DFT results

Ti2GaGe3 in Amm2 by anisotropic Eliashberg theory in r2SCAN → anisotropic Migdal–Eliashberg critical temperature Tc calculated with r²SCAN 0.0 K
Y₂Ga in Pnma, no. 62, (1 1 1) surface by r2SCAN+rVV10 (remark: perhaps lowered by a distortion) → surface energy per unit area 1.32 J/m²
Ge2SbTe4 in C2/m by r2SCAN+rVV10 → D_calc 6.12 g/cm³, energy relative to competing phases 87 meV per atom, cohesive energy per atom 3.00 eV atom⁻¹, DOS(EF) 0.36 per eV per atom [experiment: Ge2SbTe4 (NaCl type, metastable, Fm-3m): density = 6.23 g/cm³ (film, X-ray reflectometry)]
monoclinic Rb₂MoO₄ by r2SCANh → cell volume per atom 20.2 Å³/atom [experiment: volume = 20.24 Å³/atom (diffraction)]